## LiNbO3-type LiTaO3
GW (G0W0@PBE) results
calculated band gap: 5.28 eV
experiment: band gap = 4.8 eV

## HfSSe (space group P3m1, trigonal), uniaxially strained by -1% along [11-20]
HSE06 hybrid DFT results
remark: doubtful: the step to a band edge, which was taken from another method's bands, may not hold here
calculated band gap: 1.11 eV

## ZnSnO2 (space group Pm, monoclinic)
HSE06 hybrid DFT results
calculated band gap: 2.13 eV

## CoCu3Al3 (space group Imm2, orthorhombic), +2.25% equibiaxial strain in (100)
DFT (PBE) results
calculated band gap: 0.00 eV

## Hf3CN2 (space group C2/m)
WC results
calculated band gap: 0.00 eV

## AgAu4Pd (space group P-6m2, hexagonal)
DFT (PBE) results
calculated band gap: 0.00 eV

## GeSiS4 (space group I-4), +3.6% uniaxial strain along [110]
HSE06 hybrid DFT results
calculated band gap: 3.60 eV

## TiSi3O8 (space group C2/m, monoclinic)
PBE0 results
calculated band gap: 4.37 eV

## Ga5PSb4 (space group R3m, rhombohedral)
PBE+D3(BJ) results
calculated band gap: 0.00 eV

## PtH4 (space group I41md, tetragonal), -1% equibiaxial strain in (001)
HSE06@PBE results
calculated band gap: 2.92 eV

## MnCdCl4, atomically thin sheet, constrained to the MgCdCl4 lattice
HSE06 hybrid DFT results
calculated band gap: 4.65 eV

## GaN (space group Fm-3m, cubic), constrained to the ScN lattice
DFT (PBE) results
calculated band gap: 0.00 eV
experiment: unstrained GaN (hexagonal): band gap = 3.4 eV (298 K, direct, approximate)

## CsPbIBr2 (space group P4/mmm)
r2SCAN meta-GGA results
calculated band gap: 1.78 eV

## HfMoTe4, atomically thin sheet, under an in-plane biaxial strain of -0.8%
HSE06 hybrid DFT results
calculated band gap: 0.00 eV

## BaAl2ZrSe6 (space group I-42m)
HSE06 hybrid DFT results
calculated band gap: 0.22 eV

## MoSSe (space group P63mc), -0.8% uniaxial strain along [1-100]
GW (G0W0@PBE) results
remark: doubtful
calculated band gap: 0.52 eV
experiment: MoSSe (P3m1): optical gap = 1.78 eV (film, 1 layer, 0 K, photoluminescence of the neutral exciton)

## Al3P2As (space group P3m1, trigonal), +0.75% equibiaxial strain in (10-10)
GW (G0W0@LDA) results
calculated band gap: 1.76 eV

## CdTi2SnO6 (space group R3, rhombohedral), sheared by +5.4% between the [0001] and [11-20] axes
LAK results
calculated band gap: 1.65 eV

## B20 MnSi (space group P213, cubic), uniaxial [110] strain of +2.4%, laterally clamped
DFT-LDA results
calculated band gap: 0.00 eV
experiment: unstrained MnSi (P213): band gap = 0 eV (a metal, no gap)

## Gd2O3 (space group Ia-3)
r2SCAN meta-GGA results
calculated band gap: 3.80 eV
experiment: band gap = 5.2 eV

## Cs2Se3 (space group Cmc21)
GW (G0W0@PBE) results
calculated band gap: 1.76 eV

## delafossite CuTaN2
LDA (VWN) results
calculated band gap: 0.42 eV
experiment: band gap = 1.5 eV (delafossite, powder, diffuse reflectance)

## MgZnO2 (space group C2/m, monoclinic)
revPBE results
calculated band gap: 2.43 eV
experiment: Mg0.5Zn0.5O (alloy): band gap = 4.5 eV (film, metastable solid solution)

## MoSe2, atomically thin sheet
PBE0@PBE results
calculated band gap: 2.74 eV

## HfZrSi2O8 (space group I-4)
HSE06@PBE results
calculated band gap: 6.40 eV

## YC2 (space group P6/mmm)
r2SCAN meta-GGA results
calculated band gap: 0.00 eV
experiment: YC2 (CaC2 type (C11a), body-centred tetragonal, I4/mmm): band gap = 0 eV (a metal, no gap)

## HfMo2 (space group Fd-3m)
PW91 results
calculated band gap: 0.00 eV
experiment: HfMo2 (Laves): band gap = 0 eV (a metal, no gap)

## HfTaV4 (space group R-3m, rhombohedral)
TPSS results
calculated band gap: 0.00 eV

## GeBiGaSe4, atomically thin sheet
DFT (PBEsol) results
calculated band gap: 0.33 eV

## WO3 (space group Cmcm, orthorhombic)
PBE+D3(BJ) results
calculated band gap: 0.72 eV
experiment: WO3 (phase not stated): band gap = 2.6 eV (direct)

## BSb, atomically thin sheet, under an in-plane biaxial strain of +2.4%
DFT (PBEsol) results
calculated band gap: 0.39 eV

## In2S3 (space group R-3m, rhombohedral)
HSE06@PBE results
calculated band gap: 1.21 eV
experiment: In2S3 (I41/amd): band gap = 2.1 eV